DFT results

| formula | space group | system | experiment | functional | remark | result |
|---|---|---|---|---|---|---|
| ScVO<sub>3</sub> | No. 62 | uniaxial strain ε = +1% along [010] | - | SOGGA | - | max. atomic spin moment m<sub>s</sub> 1.774 μB |
| Sr2LuFeO6 | Fm-3m | -1% biaxial strain in the (001) plane | - | HSE06 | not the ground state | max. atomic spin moment m<sub>s</sub> 2.806 μB |
| Ca2RuPtO6 | C2/m | - | - | HSE06 | - | max. atomic spin moment m<sub>s</sub> 1.594 μB |
| MnAgIn<sub>2</sub>Te<sub>4</sub> | No. 121 | - | - | HSEsol | - | max. atomic spin moment m<sub>s</sub> 4.387 μB |
| Cu2NiO2 | C2/c | spins up-down-up-down | - | r2SCAN | - | max. atomic spin moment m<sub>s</sub> 1.522 μB; ΔE with respect to the FM-start solution 18.86 meV per Ni atom |
| Hf<sub>2</sub>FeIr<sub>2</sub>NiAl<sub>2</sub> | No. 115 | - | - | r2SCAN+SOC | doubtful | max. atomic spin moment m<sub>s</sub> 0.740 μB |
| Pb<sub>2</sub>CoTeO<sub>6</sub> | No. 148 | uniaxial strain ∥ [0001]: +3.6%, transverse dimensions constant | Pb2CoTeO6 (P21/c): ordered moment 2.43 μB (for Co, at 5 K, by neutron diffraction, on a powder) | HSE06 | - | max. atomic spin moment m<sub>s</sub> 2.758 μB; strain energy 10.29 meV/atom; axial stress under uniaxial loading (tensile positive) 6.873 GPa |
| MnMoO4 | P4/nbm | on the lattice of CaMoO4 | - | vdW-DF2 | - | max. atomic spin moment m<sub>s</sub> 4.624 μB |
| MnZn<sub>3</sub>Te<sub>4</sub> | No. 160 | spiral order, spins rotating in 120° steps | - | HSE06 | - | max. atomic spin moment m<sub>s</sub> 4.423 μB |
| BaVO<sub>2</sub>H | No. 123 | - | - | HSE06 | - | max. atomic spin moment m<sub>s</sub> 1.800 μB |
| C<sub>18</sub>H<sub>19</sub>I<sub>2</sub>FeN<sub>6</sub>O<sub>3</sub>S<sub>2</sub> | No. 9 | - | - | LDA+U | - | max. atomic spin moment m<sub>s</sub> 4.154 μB |
| manganese hexafluorotitanate | No. 2 | - | - | HSE06 | - | max. atomic spin moment m<sub>s</sub> 4.475 μB |